RbAgHfTe3 (P21/m): calculated and measured properties

### Volume
| source | value | notes |
|---|---|---|
| MACE-MPA-0+D3(BJ) (machine-learned potential) | 30.59 Å³/atom | calculated |
| r²SCANh | 32.93 Å³/atom | calculated |
| PBEsol | 31.2 Å³/atom | calculated |
| PET-OMat-S (machine-learned potential) | 33.64 Å³/atom | calculated |
| r²SCAN+rVV10 | 31.77 Å³/atom | calculated |
| r2SCAN | 32.98 Å³/atom | calculated |
| PET-MAD-S 1.6 (machine-learned potential) | 32.88 Å³/atom | calculated |
| PBE | 33.56 Å³/atom | calculated |
| HSE06 | 33.16 Å³/atom | calculated |
| measured | 31.51 Å³/atom | diffraction |